Calculated properties

Al<sub>2</sub>EuGe<sub>2</sub> (P-3m1), (11-20) surface plane, 8.4 Å thick film | PBEsol | mean distance to the nearest neighbour: 2.609 Å | distance between the film's outermost nuclei: 6.667 Å | shortest distance between two atoms: 2.487 Å
RuZr<sub>5</sub>HfS (P1) | HSE06 | density of states within about 0.4 eV of the Fermi level: 0.478 states/eV per atom
NbTiO<sub>4</sub> (Pmma), (100) surface plane, 7.8 Å thick film | r²SCAN | mean distance to the nearest neighbour: 1.856 Å | distance between the film's outermost nuclei: 6.407 Å | shortest distance between two atoms: 1.755 Å
SnHgCu<sub>2</sub>Se<sub>2</sub>Te<sub>2</sub> (C2), Br<sub>Se</sub>, 1 out of 8 | PBEsol | density of states within about 0.4 eV of the Fermi level: 0.200 states/eV per atom
Ni<sub>3</sub>Ti<sub>2</sub> (Cmcm) | r²SCAN | density of states within about 0.4 eV of the Fermi level: 0.710 states/eV per atom
Zn<sub>3</sub>NiZr<sub>4</sub> (P4/mmm), Cd<sub>Zn</sub> (site 2 of 2), 1 out of 12 | PBEsol | substitution energy: 0.58 eV
Tl2SeSO4F2 (Pm) | PBEsol (remark: doubtful) | electron effective mass: 0.99 m_e
AgSnInSe3 (Cmcm), Cu substituting for Sn, 1 in 6 | HSE06 | calculated widest gap near the Fermi level: 1.224 eV | calculated gap between filled and empty levels: 0.000 eV
PbBAsO<sub>5</sub> (P3<sub>1</sub>), neutral B<sub>i</sub>, 24-atom cell, chemical potentials of the pure elements | WC (remark: doubtful: it includes the strain energy of another functional's geometry) | formation energy: -1.53 eV
SrNi2Ga2, (101) film, about 12 Å thick (on the ordered crystal's own axes) | r²SCAN | work function: 4.25 eV
Sr<sub>8</sub>Te<sub>3</sub>SeH<sub>8</sub> (C2/m) | PBEsol (remark: doubtful: it relaxed to a cell whose proportions differ from the given one's by over 8%) | formation energy: -1.07 eV/atom
CoI<sub>2</sub>O<sub>6</sub> (P2<sub>1</sub>) | r²SCAN | lattice constant a: 5.504 Å | lattice constant b: 5.095 Å | lattice constant c: 9.444 Å [expt.: a = 10.939, b = 5.071, c = 10.936 Å (single crystal, single-crystal X-ray diffraction, on the paper's own axes)]